Compound  Symmetry  System  Method  Remark  Result  experimental value
Hg2PbSiP4  I-4  -  DFT-HSE06  -  calculated lowest direct bandgap 0.60 eV; mass density 6.63 g/cm³; signed distance to the hull of all other phases (positive above) 110 meV/atom  -
In3S4  P-43m  -  r2SCAN+rVV10  -  minimum plasma energy over polarizations 3.02 eV; ratio of the second-largest to the largest principal plasma energy 1; solar absorptance αs (flat surface) 73 %; visible light transmission (VLT) at 10 nm film thickness 93 %; Q_LSP (−ε′/ε″) at 633 nm 0.00; reflectance R at λ = 633 nm 8 %  -
AgCuCdSnS4  I-4  (103)-oriented surface  DFT-r2SCAN  -  surface formation energy 0.48 J m-2  -
Al3VO6  R3  -  r2SCAN+U  -  wavenumber of the softest optical phonon 266 cm⁻¹  -
Ni2TaAl  Fm-3m  -  DFT-r2SCAN  -  hyperbolic bandwidth 0.00 eV; metric chroma (C*) 7; perceptual lightness L* 73.4; a* (redness/greenness) -6; yellowness (b*) 4; minimum plasma energy over polarizations 4.20 eV  -
NiAsO3  P21/c  temperature: 300  r2SCAN+U  without scattering by spins  lattice thermal conductivity along the most conductive direction at room temperature (BTE, r2SCAN+U) 1.35 W/m·K; average κL at room temperature without isotope scattering (r2SCAN+U, phonon BTE) 1.11 W/m·K; BTE-calculated LTC along the a axis at room temperature using r2SCAN+U 1.16 W/m·K; lattice contribution to the thermal conductivity along b at room temperature (Peierls–Boltzmann equation, r2SCAN with a Hubbard U correction) 0.84 W/m·K; κph ∥ c (300 K, BTE, r2SCAN with Hubbard U) 1.35 W/m·K  -
CsAu2In2  I4/mmm  -  DFT-r2SCAN  -  ΔHf -0.27 eV/atom  -
Hf3AlC2 MAX phase  P63/mmc  -  DFT-r2SCAN  -  G 131 GPa; Young's modulus 311 GPa  -
Ra2Si  Pnma  -  DFT-HSE06  -  ΔHf -0.19 eV/atom  -
Na4CoO3  Cc  -  r2SCAN+U  without LO-TO splitting  maximum zone-center phonon frequency (no LO-TO splitting) 608 cm⁻¹  -
Sr3CaHf4O12  Pm  -  DFT-r2SCAN  -  a-axis lattice thermal conductivity at room temperature (r2SCAN, phonon BTE) 4.01 W/m·K; lattice thermal cond. κ_latt ∥ b (T = 300 K, r2SCAN, Boltzmann eq.) 3.83 W/m·K; κL,c(300 K) from DFT (r2SCAN) + phonon BTE 3.81 W/m·K; cutoff MFP giving half of the total lattice thermal conductivity at room temperature by the BTE with the r2SCAN meta-GGA 28.1 nm; isotropic average of the lattice thermal conductivity tensor at room temperature without isotopic disorder (phonon Boltzmann equation, r2SCAN meta-GGA) 3.89 W/m·K; relative weight of four-phonon processes in the scattering of heat-conducting phonons at room temperature (r2SCAN Boltzmann transport) 9.6 %  -
orthorhombic Nd2TiO5  -  -  r2SCANh  -  mean atomic volume 14.8 Å3/atom  volume 14.61 Å³/atom (diffraction)
Mo2OsB2  Pnnm  -  DFT-r2SCAN  -  G 169 GPa; Young's modulus 435 GPa  -
HfBi  Cmcm  -  DFT-r2SCAN  -  hyperbolic bandwidth 0.00 eV; metric chroma (C*) 3; perceptual lightness L* 76; a* (redness/greenness) 0.00; yellowness (b*) 3; minimum plasma energy over polarizations 2.00 eV  -
scheelite-type BaWO4  I41/a  -  Boltzmann equation in r2SCAN  -  fractional contribution of intermode tunnelling to κph at room temperature from the phonon Boltzmann equation in r2SCAN 8.58 %; maximum-to-minimum directional phonon thermal conductivity ratio at room temperature from the r²SCAN functional 1.19; r2SCAN phonon thermal conductivity κph in the direction of poorest heat conduction at room temperature 2.22 W/m·K; mean relative phonon linewidth at room temperature (r2SCAN) 2.5 %; direction-averaged lattice contribution to the thermal conductivity at room temperature from Boltzmann transport theory at the r2SCAN level 2.49 W/m·K  thermal conductivity 3 W/(m K) (single crystal, 298 K)
Sc2HfN3  P-3m1  -  the Boltzmann equation for a metal (r2SCAN, scaled by Ziman's formula, with PBEsol's spin-orbit correction)  -  resistivity due to phonon scattering at 77 K, calculated with Ziman's formula 0.81 micro-ohm cm  -